First-principles data

compound	space group	system	experiment	theory	result
BaFeRhAs$_2$ (barium iron rhodium arsenide)	I-4m2	(100) slab, 4.0 Å film	-	r²SCAN+rVV10	largest on-site spin moment 2.734 μ_B
MnP-type NiSi	Pnma	-	volume 12.09 Å³/atom (diffraction)	PET-OMat-S (machine-learned potential)	mean atomic volume 12.1 A^3/atom
Sc-Pd-Ga compound Sc$_2$PdGa$_3$	P6$_3$/mmc	-	-	r2SCAN	mean atomic volume 17.0 A^3/atom
aluminum (Al)	P4$_1$32	(001) slab, 8.7 Å film	Al (Fm-3m): mean surface energy 1.14 J/m² (at 23-32% of melting temperature, possibly oxidized surface, void annealing)	EAM (force field)	surface energy σ 0.94 J/m^2